Simulation summary

At the r2SCAN+rVV10 level, the zinc iridium selenide ZnIr2Se4 [Fd-3m, cubic] (temperature: 300) shows a phonon thermal conductivity along the c axis at 300 K from r2SCAN Boltzmann transport calculations of 18.90 W/m·K.
At the r²SCAN level, MgNiF6 [R-3] (temperature: 300) shows a phonon thermal conductivity along the c axis at 300 K from r2SCAN Boltzmann transport calculations of 12.24 W/m·K.
According to r²SCAN, NaYO2 [R-3m] (temperature: 300) has a phonon thermal conductivity along the c axis at 300 K from r2SCAN Boltzmann transport calculations of 4.30 W/m·K.
According to r²SCAN, ScSbO4 [P2/c, monoclinic] (temperature: 300) has a phonon thermal conductivity along the c axis at 300 K from r2SCAN Boltzmann transport calculations of 18.03 W/m·K.
According to r²SCAN, ZnAl2GeSb4 [I-42m, tetragonal] (temperature: 300) has a phonon thermal conductivity along the c axis at 300 K from r2SCAN Boltzmann transport calculations of 26.35 W/m·K.
According to r2SCAN+rVV10, TlLaTeSe [F-43m, cubic] (temperature: 300) has a phonon thermal conductivity along the c axis at 300 K from r2SCAN Boltzmann transport calculations of 0.90 W/m·K.
At the r2SCAN+rVV10 level, ordered SnTe0.5Se0.5 [P2_1/c, monoclinic] (temperature: 300) shows a phonon thermal conductivity along the c axis at 300 K from r2SCAN Boltzmann transport calculations of 1.18 W/m·K.
According to r2SCAN+rVV10, Te5S [C2, monoclinic] (temperature: 300) has a phonon thermal conductivity along the c axis at 300 K from r2SCAN Boltzmann transport calculations of 0.95 W/m·K.
According to r2SCAN+rVV10, CdZnSb2 [Pca21] (temperature: 300) has a phonon thermal conductivity along the c axis at 300 K from r2SCAN Boltzmann transport calculations of 0.66 W/m·K.
According to r2SCAN+rVV10, BeCP2 [I-42d, tetragonal] (temperature: 300) has a phonon thermal conductivity along the c axis at 300 K from r2SCAN Boltzmann transport calculations of 151.28 W/m·K.
According to r²SCAN, Mg2RuO4 [Fd-3m] (temperature: 300) has a phonon thermal conductivity along the c axis at 300 K from r2SCAN Boltzmann transport calculations of 9.84 W/m·K and a κL(isotopically pure)/κL(natural) − 1 (r2SCAN, 300 K) of 1.9 %.
According to r2SCAN+rVV10, the lead tin sulfide PbSnS2 [P2_1/m, monoclinic] (temperature: 300) has a phonon thermal conductivity along the c axis at 300 K from r2SCAN Boltzmann transport calculations of 1.02 W/m·K. Experiment gives PbSnS2 (alloy, Pnma) a thermal conductivity of 0.4 W/(m K) (95% dense, 295 K, laser flash).
At the r²SCAN level, YBO3 [R-3c, rhombohedral] (temperature: 300) shows a phonon thermal conductivity along the c axis at 300 K from r2SCAN Boltzmann transport calculations of 6.48 W/m·K.
At the r²SCAN level, the zinc gallium tin phosphide ZnGa2SnP4 [I-42m, tetragonal] (temperature: 300) shows a phonon thermal conductivity along the c axis at 300 K from r2SCAN Boltzmann transport calculations of 48.27 W/m·K.
At the r²SCAN level, RbGe3As3 [Pnma, orthorhombic] (temperature: 300) shows a phonon thermal conductivity along the c axis at 300 K from r2SCAN Boltzmann transport calculations of 0.44 W/m·K.
According to r²SCAN, cooperite (PtS) (temperature: 300) has a phonon thermal conductivity along the c axis at 300 K from r2SCAN Boltzmann transport calculations of 73.67 W/m·K.
According to r²SCAN, BeGeN2 [Pna2_1, orthorhombic] (temperature: 300) has a phonon thermal conductivity along the c axis at 300 K from r2SCAN Boltzmann transport calculations of 68.51 W/m·K.
According to r²SCAN, HfOS [P2_13, cubic] (temperature: 300) has a phonon thermal conductivity along the c axis at 300 K from r2SCAN Boltzmann transport calculations of 9.09 W/m·K.
According to r2SCAN+rVV10, the palladium bromide PdBr2 [Pnnm, orthorhombic] (temperature: 300) has a phonon thermal conductivity along the c axis at 300 K from r2SCAN Boltzmann transport calculations of 6.85 W/m·K.
At the r2SCAN+rVV10 level, ZnTeO3 [Pbca, orthorhombic] (temperature: 300) shows a phonon thermal conductivity along the c axis at 300 K from r2SCAN Boltzmann transport calculations of 2.08 W/m·K.
At the r²SCAN level, cubic perovskite BaSnO3 (temperature: 300, grain: 20) shows a phonon thermal conductivity along the c axis at 300 K from r2SCAN Boltzmann transport calculations of 8.71 W/m·K. Experiment gives it a thermal conductivity of 9.7 W/(m K) (cubic, ceramic, 298 K, about 95% dense, laser flash).
At the r²SCAN level, NbBO4 [I41/amd] (temperature: 300) shows a phonon thermal conductivity along the c axis at 300 K from r2SCAN Boltzmann transport calculations of 46.24 W/m·K.
According to r²SCAN, RaSrGe [Pnma] (temperature: 300) has a phonon thermal conductivity along the c axis at 300 K from r2SCAN Boltzmann transport calculations of 0.93 W/m·K.
According to r2SCAN+rVV10, PdAl2Te4 [I4/m] (temperature: 300) has a phonon thermal conductivity along the c axis at 300 K from r2SCAN Boltzmann transport calculations of 6.57 W/m·K.